{"formula": "manganese nitride (MnN)", "sg": "P4/mmm", "xc": "r2SCAN meta-GGA", "atomic volume [Å^3/atom]": 10.1}
{"formula": "ordered CuIn0.5Al0.5Se0.5S1.5", "sg": "P1", "xc": "r2SCAN meta-GGA", "atomic volume [Å^3/atom]": 20.5}
{"formula": "lutetium tantalum sulfide (Lu2TaS6)", "sg": "P-31m", "xc": "r²SCAN+D4", "atomic volume [Å^3/atom]": 22.8}
{"formula": "Al4SbSiTe3", "sg": "C2/m", "xc": "r²SCAN+D4", "atomic volume [Å^3/atom]": 29.8}
{"formula": "zircon-type ScVO4", "sg": "I4_1/amd", "xc": "r²SCAN+rVV10", "atomic volume [Å^3/atom]": 11.6, "measured": "volume = 11.72 Å³/atom (diffraction)"}
{"formula": "Ti2SiC", "sg": "P63/mmc", "xc": "r2SCAN meta-GGA", "atomic volume [Å^3/atom]": 12.9}
{"formula": "BiThO", "sg": "P4/nmm", "xc": "r²SCAN+rVV10", "atomic volume [Å^3/atom]": 22.2}
{"formula": "scandium hafnium tin carbide (Sc4Hf4SnC6)", "sg": "P2/m", "xc": "r2SCAN meta-GGA", "atomic volume [Å^3/atom]": 15.9}
{"formula": "Sc5Pt2Cu3Sn3Sb2", "sg": "C2", "xc": "r2SCAN meta-GGA", "atomic volume [Å^3/atom]": 20.5}
{"formula": "BiFe(BO3)2", "sg": "R-3", "xc": "r²SCAN+U", "atomic volume [Å^3/atom]": 10.8}
{"formula": "niobium oxide (Nb8O)", "sg": "Fmmm", "xc": "r2SCAN meta-GGA", "atomic volume [Å^3/atom]": 16.8}
{"formula": "Cr4B3N", "sg": "Cmcm", "xc": "r2SCAN meta-GGA", "atomic volume [Å^3/atom]": 8.4}